r2SCAN gives AIS (I4/mcm) an electron effective mass m* of 0.14 m_0.

WC gives wurtzite cadmium(II) oxide a lowest optical phonon frequency at Γ (imaginary shown as negative) of 54.32 cm-1.

PBEsol gives lithium strontium aluminum fluoride (P312) a lowest optical phonon frequency at Γ (imaginary shown as negative) of 94.32 cm-1.

WC predicts that cubic LaCoO3 (Pm-3m) has a calculated band gap E$_{g}$ of 0.0 eV. Experimentally, LaCoO3 (rhombohedral distorted perovskite, R-3c) has a band gap of 0.6 eV.

PBE+D3(BJ) gives an isolated sheet of germanium monosulfide (both in-plane lattice constants changed by -0.75%) a VBM depth below vacuum of 4.7 eV.

PBE predicts that Bi$_{3}$AlN$_{4}$ (P$\bar{4}$3m) has a volume per atom of 18 Å³/atom.

PBE0 predicts that CaFeOS (Cmc21) has a net magnetic moment μ of 0.0 μB/atom.

PBEsol predicts that CuAu-type In$_{0.5}$Ga$_{0.5}$As has a heat of formation of -0.2 eV/atom.

CHGNet 0.3.0 (machine-learned potential) gives In$_{2}$MoO$_{6}$ (P4$_{2}$/mnm) an elastic stiffness constant C$_{44}$ of 36.83 GPa, a Poisson's ratio (Voigt–Reuss–Hill average) of 0.355, a polycrystalline longitudinal elastic wave velocity v$_{l}$ of 5.545 km s⁻¹, a v$_{t}$ (polycrystal) of 2.625 km s⁻¹ and a Debye temperature from elastic wave velocities of 375.7 K.

PBE gives lithium aluminum oxide (P6$_{3}$/mmc) a calculated band gap E$_{g}$ of 4.0 eV.

r2SCAN+rVV10 predicts that rock-salt HfN (Fm-3m) has a volume per atom of 11 Å³/atom. When it is measured, the volume is 11.53 Å³/atom (diffraction).

PBE gives L12 Pt$_{3}$Mn (AFM, alternating (110) planes) a volume per atom of 15 Å³/atom. Measurements on Pt3Mn (Pm-3m) find a volume of 14.83 Å³/atom (diffraction).

PET-MAD-S 1.6 (machine-learned potential) predicts that WSiC$_{2}$ (P3m1) (remark: without LO-TO splitting) has a highest phonon wavenumber at q = 0 (without LO–TO splitting) of 794 cm-1.

PBE gives CaNi$_{3}$Ge$_{7}$ (R$\bar{3}$c) a net magnetic moment μ of 0.0 μB/atom.

PBEsol+D3(BJ) gives an isolated sheet of indium monosulfide (in-plane uniaxial ε = +1.6%, ⊥ shortest lattice translation, other dimensions kept constant) a calculated direct band gap of 1.568 eV.

PBE predicts that HfTiN (Pmn2$_{1}$) (ε_[010] = +1.2%, uniaxial) has a volume per atom of 14 Å³/atom.